With HSEsol, we obtain for orthorhombic LuFeO3 a mean atomic volume of 10.7 Å³ per atom. Experiment gives LuFeO3 (Pnma) a volume of 10.94 Å³/atom (diffraction).